{"compound": "CoCN2", "space_group": "P63/mmc", "method": "DFT-LDA", "remark": "without LO-TO splitting", "maximum zone-center phonon frequency (no LO-TO splitting) [cm-1]": 1971}
{"compound": "cubic BaFeO3", "space_group": "Pm-3m", "method": "BLYP", "remark": "without LO-TO splitting", "maximum zone-center phonon frequency (no LO-TO splitting) [cm-1]": 422}
{"compound": "MgAl2O4 spinel", "space_group": "Fd-3m", "system": "-0.8% biaxial strain in the (111) plane", "method": "GGA-PBEsol", "remark": "without LO-TO splitting", "maximum zone-center phonon frequency (no LO-TO splitting) [cm-1]": 757, "measured": "unstrained MgAl2O4 (cubic spinel, Fd-3m): highest zone-centre phonon = 768 cm⁻¹ (single crystal, confocal Raman)"}
{"compound": "K2PCl5", "space_group": "I4mm", "method": "r2SCAN meta-GGA", "remark": "without LO-TO splitting", "maximum zone-center phonon frequency (no LO-TO splitting) [cm-1]": 490}
{"compound": "Ba2SrAl2As4", "space_group": "C2/m", "method": "r2SCAN meta-GGA", "remark": "without LO-TO splitting", "maximum zone-center phonon frequency (no LO-TO splitting) [cm-1]": 374}
{"compound": "Mg2Sc2MoWO8", "space_group": "C2/m", "system": "at 15 gigapascals", "method": "GGA-PBEsol", "remark": "not the ground state; without LO-TO splitting", "maximum zone-center phonon frequency (no LO-TO splitting) [cm-1]": 739}
{"compound": "ScTe", "space_group": "P6_3/mmc", "system": "at 1.5 gigapascals", "method": "HSE06 hybrid DFT", "remark": "without LO-TO splitting", "maximum zone-center phonon frequency (no LO-TO splitting) [cm-1]": 234}
{"compound": "ZnSiO3", "space_group": "C2/m", "method": "PET-OMat-S (machine-learned potential)", "remark": "without LO-TO splitting", "maximum zone-center phonon frequency (no LO-TO splitting) [cm-1]": 892}
{"compound": "HfZnBi", "space_group": "I4/mmm", "method": "r2SCAN meta-GGA", "remark": "without LO-TO splitting", "maximum zone-center phonon frequency (no LO-TO splitting) [cm-1]": 173}
{"compound": "LiAsF6", "space_group": "R-3", "method": "PET-OMAD-S+D3(BJ) (machine-learned potential)", "remark": "without LO-TO splitting", "maximum zone-center phonon frequency (no LO-TO splitting) [cm-1]": 671, "measured": "highest zone-centre phonon = 712 cm⁻¹ (powder, infrared absorption)"}
{"compound": "TiV2S3Se3", "space_group": "P3m1", "method": "rVV10", "remark": "without LO-TO splitting", "maximum zone-center phonon frequency (no LO-TO splitting) [cm-1]": 366}
{"compound": "GaY2BP4", "space_group": "Pm", "system": "same cell size and shape as GaIn2BP4", "method": "r2SCAN meta-GGA", "remark": "without LO-TO splitting", "maximum zone-center phonon frequency (no LO-TO splitting) [cm-1]": 634}